First-principles data

| Compound | Space group | System | experimental value | Method | Volume [Å³/atom] |
|---|---|---|---|---|---|
| MgCu3O4 | P3m1 | - | - | PBEsol | 11 |
| Al2B3As5 | R3m, No. 160 | - | - | PET-OMat-S (machine-learned potential) | 18 |
| cinnabar-type HgO | - | - | HgO (Imm2): volume 16.13 Å³/atom (diffraction) | PBE+D3(BJ) | 17 |
| SiGe | R-3m | - | - | Tersoff (force field) | 21 |
| CuZnO2 | P4/mmm | - | - | MACE-MPA-0 (machine-learned potential) | 10 |
| L11 NiCu | R-3m | - | - | SevenNet-l3i5 (machine-learned potential) | 11 |
| MgZnO2 | P3m1, No. 156 | pressurized to 7.5 GPa | - | PBE | 12 |
| Pt2Ni2GeSi3 | Pm, No. 6 | (100) plane strained biaxially by +1% | - | MACE-MPA-0 (machine-learned potential) | 14 |